O48PoPt8Sr8Te7 (#149) was studied in r2SCANh, where its volume equals 14 Å³ per atom.

ferroelectric LiNbO3 (#161) was studied in r2SCAN, where its volume equals 11 Å³ per atom. In the lab, LiNbO3 (R3c) shows a volume of 10.62 Å³/atom (293 K, diffraction).

Within r2SCAN, SSe4Zn5 (#160) is found to have a volume of 22 Å³ per atom.

Within r2SCAN, B2FeMn (#11) is found to have a volume of 8 Å³ per atom.

RuSiTi (#46) was studied in r2SCAN, where its volume equals 14 Å³ per atom. In experiments on RuSiTi (Ima2), the volume is 14.16 Å³/atom (diffraction).

As4GeSiZn2 (#82) was studied in r2SCAN+rVV10, where its volume equals 22 Å³ per atom.

Within r2SCAN, Ti8N7 (Fm-3m) is found to have a volume of 10 Å³ per atom.

Mo6S8Sn Chevrel phase was studied in r2SCAN, where its volume equals 19 Å³ per atom. As measured, it has a volume of 18.43 Å³/atom (diffraction).

Within r2SCAN+rVV10, Sb2Se2Te (#166) (no spin) is found to have a volume of 29 Å³ per atom. In experiments on Sb2Se2Te (R3m), the volume is 28.79 Å³/atom (diffraction).

Within r2SCAN+rVV10, BaCu2BiSb (P4/nmm) is found to have a volume of 24 Å³ per atom.

Within r2SCAN, La3Ru2Sn3 (Cmcm) is found to have a volume of 26 Å³ per atom.

CeIr3 (R-3m) was studied in r2SCAN, where its volume equals 18 Å³ per atom. In the lab, CeIr3 (R-3m) shows a volume of 17.65 Å³/atom (diffraction).

Ba3Nb2O9Sr (#176) was studied in r2SCAN, where its volume equals 17 Å³ per atom. When it is measured, the volume is 16.36 Å³/atom (diffraction).

Within r2SCAN, Sb17S27 (P1) is found to have a volume of 27 Å³ per atom.

Ga7InN8 (#8) was studied in r2SCAN+rVV10, where its volume equals 12 Å³ per atom.

CaGa5 (#191) was studied in LDA, where its volume equals 19 Å³ per atom.

MgPt2 (#227) was studied in r2SCAN, where its volume equals 17 Å³ per atom.

Within r2SCAN, Pt5TlP (P4/mmm) is found to have a volume of 16 Å³ per atom.

Within r2SCAN, Ge4Sc2W3 (#62) is found to have a volume of 16 Å³ per atom.

Within r2SCAN, CoFe5Ga6 (#10) is found to have a volume of 13 Å³ per atom.

Within PBEsol, Ga2LuPd (#63) is found to have a volume of 17 Å³ per atom.

Ga3Na3O12Te2 (#230) was studied in r2SCAN, where its volume equals 12 Å³ per atom.

Within r2SCAN, Ba8Ca8Mo7O48SeSr8 (#216) is found to have a volume of 14 Å³ per atom.

Within r2SCAN+rVV10, tungstenite (S2W) (#194) is found to have a volume of 18 Å³ per atom. In experiments on it, the volume is 17.68 Å³/atom (diffraction).